[GGA-PBE] Ti₄O₅ [I4/m, #87]: mass per unit volume = 4.91 g cm⁻³, formation energy with respect to competing phases = 42 meV atom⁻¹, E_coh = 6.78 eV per atom, density of states at the Fermi energy = 0.42 per eV per atom
[r²SCAN] Hf5Te4 [I4/m]: average volume per atom = 24.2 Å^3/atom
[GGA-PBE] Li₂PtO₃ [C2/m, #12]: mass per unit volume = 7.40 g cm⁻³, formation energy with respect to competing phases = -131 meV atom⁻¹, E_coh = 4.36 eV per atom
[r2SCAN+U] CaFeF₆ [Cc, #9] (remark: the magnetic order is undecided): maximum on-site magnetic moment = 3.29 μ_B, saturation magnetic polarisation J_s = 0.42 T, energy advantage of parallel spin alignment over the best alternative arrangement = 0.0 meV per magnetic atom
[r²SCAN] SrLuAlO4 [C2/m]: average volume per atom = 11.6 Å^3/atom
[r2SCANh] Cu(OH)F [P2₁/c, #14]: maximum on-site magnetic moment = 0.76 μ_B, saturation magnetic polarisation J_s = 0.00 T, energy advantage of parallel spin alignment over the best alternative arrangement = -11 meV per magnetic atom
[r²SCAN] Ni₃Pd [R3̄m, #166]: formation energy per atom = 0.05 eV per atom
[G₀W₀@r2SCAN] Cs₂Ti₂O₅ [R3̄m, #166]: calculated minimum direct gap minus fundamental gap from G0W0, excluding exciton binding = 0.00 eV
[r²SCAN] LiCoPdF6 [P-31c]: mass per unit volume = 4.82 g cm⁻³, E_coh = 3.92 eV per atom
[r²SCAN] NpPt₂Ge₂ [P2₁/c, #14]: calculated band gap E_g = 0.00 eV
[r²SCAN] Na₈ZrO₆ [R3̄, #148]: magnetic moment = 0.00 μB/atom
[r²SCAN] Li4EuYbSn2 [P4/mmm]: formation energy per atom = -0.55 eV per atom
[r2SCAN+U] MnWCl7 [P42/mmc]: formation energy per atom = -1.15 eV per atom
[GGA-PBE] CsNbBr₃ [P6₃/mmc, #194]: magnetic moment = 0.00 μB/atom
[HSEsol] SrI₂ [Pbca, #61]: calculated direct gap E_g^dir = 4.90 eV, mass per unit volume = 4.65 g cm⁻³ [measured: density 4.5 g/cm³]
[r²SCAN] K₃PO₄ [I4̄2m, #121]: calculated band gap E_g = 4.36 eV
[DD-r2SCANH with spin-orbit coupling] MgBe₂TeO₆ [R3̄, #148]: calculated band gap E_g = 7.06 eV
[r²SCAN] Fe11Co3Ir2 [Pm-3m]: formation energy per atom = -0.16 eV per atom
[r²SCAN] GaCr₂TaO₈ [Cmmm, #65]: calculated band gap E_g = 0.00 eV
[the filling of voids (a learned potential's choice of filling)] Ca₂MnO₄ [I4/mmm, #139]: magnesium atoms accommodated per host formula unit = 1
[r²SCAN] Lu₂YZrN₄ [P4/mmm, #123]: magnetic moment = 0.00 μB/atom
[r²SCAN] FeRuSi₂ [Fm3̄m, #225]: average volume per atom = 11.4 Å^3/atom
[GGA-PBE] TiW2Cu2 [P4/nmm]: magnetic moment = 0.00 μB/atom
[HSE] pyrite-type MnSe₂: calculated band gap E_g = 1.61 eV
[r²SCAN] ZrCoOsGa [F-43m]: mass per unit volume = 11.54 g cm⁻³, E_coh = 5.68 eV per atom, density of states at the Fermi energy = 0.08 per eV per atom
[r2SCAN+rVV10] SrLa₂I₆ [Fmmm, #69]: mass per unit volume = 5.61 g cm⁻³, formation energy with respect to competing phases = 72 meV atom⁻¹, E_coh = 3.80 eV per atom, density of states at the Fermi energy = 0.19 per eV per atom
[r²SCAN] CsFe₂O₄ [P6₃22, #182]: maximum on-site magnetic moment = 3.12 μ_B, saturation magnetic polarisation J_s = 0.00 T, energy advantage of parallel spin alignment over the best alternative arrangement = -323 meV per magnetic atom
[GGA-PBE] YOsCl [P4/nmm, #129]: magnetic moment = 0.00 μB/atom
[GGA-PBE] RbGd₂AuO₅ [P4/mbm, #127]: mass per unit volume = 8.33 g cm⁻³, formation energy with respect to competing phases = 85 meV atom⁻¹, E_coh = 5.18 eV per atom
[r²SCAN] MoCoOs₂ [Cmcm, #63]: magnetic moment = 0.00 μB/atom
[r²SCAN] CePt₄Be₄ [P4₂/nmc, #137]: formation energy per atom = -0.82 eV per atom
[r2SCAN+U+rVV10] Cs₃Fe₂Cl₉ [P6₃/mmc, #194]: average volume per atom = 28.4 Å^3/atom [measured: volume 28.79 Å³/atom (diffraction)]